Crystal	Space group	System	Method	Result	measured
Sr3BiVO8	R3m, rhombohedral	-	r2SCAN	average volume per atom 15.5 Å³ per atom	-
KNbSe2	P63/mmc, hexagonal	-	r²SCAN+rVV10	average volume per atom 22.6 Å³ per atom	volume = 22.34 Å³/atom (diffraction)
Cu16Se3S5	P2, monoclinic	-	r2SCAN	average volume per atom 15.2 Å³ per atom	-
Pt2GaGeSe8	P2/m, monoclinic	-	r2SCAN	average volume per atom 21.9 Å³ per atom	-
NaCa3CeV3O13	P21, monoclinic	-	r²SCAN+U	ΔHf -2.98 eV per atom	-
BaTaNiSe3	Cmcm, orthorhombic	-	r²SCAN+rVV10	ΔHf -1.12 eV per atom	-
PbO2	I41/amd	-	r2SCAN	weighted surface energy of the Wulff shape 0.64 J/m^2; surface area fraction of the dominant form on the equilibrium crystal shape 88 %; flatness of the equilibrium crystal habit 1; elongation of the equilibrium morphology 1.43; Wulff shape sphericity Ψ 0.87; E_form (5 nm NP) -0.799 eV per atom	-
CoZnGe	P4/nmm, tetragonal	-	r2SCAN	average volume per atom 13.7 Å³ per atom	-
Rb2V(PO4)2	P-1	-	r²SCAN+U	ΔHf -2.53 eV per atom	-
As2Te3	P-31c, trigonal	scheme: MBD, parts: layers	HSE06+TS (on r²SCAN+rVV10's structures)	exfoliation energy from HSE06 with the Tkatchenko–Scheffler correction 14.8 meV Å⁻²	-
ScHf3N4Te2	P-3m1, trigonal	-	PBEsol	average volume per atom 16.2 Å³ per atom	-
Ti8Co15Si8	F-43m, cubic	-	r2SCAN	bulk modulus K 212 GPa	-